{"formula": "Mg3CdTeS3", "sg": "R3m", "xc": "r2SCAN50", "calculated direct band gap [eV]": 4.915}
{"formula": "ferroelectric orthorhombic zirconia", "xc": "BLYP", "calculated direct band gap [eV]": 3.850, "experiment": "ZrO2 (monoclinic, P21/c): smallest direct gap 5.3 eV (electron energy loss spectroscopy)"}
{"formula": "Mg6ZnS2Se5", "sg": "R3m", "xc": "PBE0", "calculated direct band gap [eV]": 3.741}
{"formula": "MgGaAlSeSTe2", "sg": "P1", "case": "biaxial ε∥ = +1.5%, (010) plane", "xc": "hybrid DFT (HSE06)", "calculated direct band gap [eV]": 2.743}